Calculated properties

compound, space group, method, volume [A^3/atom], experimental value
ZnTiN2, Pna21, DFT-HSE06, 12, -
Ag₂CuSbO₄, P1, DFT-HSE06, 15, -
Hf₃AlC₂ MAX phase, -, r2SCAN+rVV10, 15, -
Y2MgS3, P-3m1, DFT-r2SCAN, 20, -
CsErZnTe₃, Cmcm, r2SCAN+rVV10, 35, "volume 35.01 Å³/atom (153 K, diffraction)"
ordered Sn₀.₅Ge₀.₅O₂, Cmmm, DFT-HSE06, 11, -
chalcopyrite BeGeP₂, -, r2SCANh, 17, -
MgFeGaO₄, P4₁22, r2SCAN+U, 10, -
Ta₃Se, P4/nmm, r2SCAN+rVV10, 19, -
ScGeTe₄, Cmc2₁, r2SCAN+rVV10, 30, -
HfV₂O₆, Pbcn, r2SCAN+U, 10, -
TiS, P-6m2, DFT-r2SCAN, 15, TiS (R-3m): volume 14.86 Å³/atom (diffraction)
MgCdZn₂Te₄, I4̄, DFT-HSE06, 32, -
delafossite silver ferrite, R3̄m, r2SCAN+U, 12, volume 12.39 Å³/atom (diffraction)
Y₄MgAg₃, Pmmm, DFT-r2SCAN, 25, -
Dy3GaTe2, Immm, DFT-r2SCAN, 28, -
gamma-titanium monohydride, P4₂/mmc, DFT-r2SCAN, 10, -
SnTe₂ (tin ditelluride), P3̄m1, HSE06+D3, 29, -
double perovskite Sr₂InTaO₆, -, DFT-HSE06, 13, volume 13.35 Å³/atom (diffraction)
ZrFe₃Si₂, C2/m, DFT-r2SCAN, 14, -
Sr₄GaSn₃, Pmm2, r2SCAN+rVV10, 33, -
TbCoB, P4/nmm, DFT-r2SCAN, 16, -
C15 LaMg2, Fd-3m, DFT-r2SCAN, 28, volume 28.27 Å³/atom (diffraction)
Hg₈Bi, I4/mmm, r2SCAN+rVV10, 25, -